Computed values

tetragonal Ni3P was studied in B3LYP, where its atomic volume equals 11 Å³/atom. In the lab, Ni3P (I-4) shows a volume of 10.98 Å³/atom (diffraction). rhombohedral Bi2Te3 [R-3m] was studied in DFT-r2SCAN, where its atomic volume equals 37 Å³/atom. Experimentally, it has a volume of 33.95 Å³/atom (diffraction). Within r2SCAN0, Cs2AgF4 [Cmce] is found to have an atomic volume of 21 Å³/atom. Experimentally, Cs2AgF4 (I4/mmm) has a volume of 21.27 Å³/atom (diffraction). Within OFR2, B2 RuAl [Pm-3m] is found to have an atomic volume of 13 Å³/atom. In experiments on RuAl (Pm-3m), the volume is 13.39 Å³/atom (diffraction).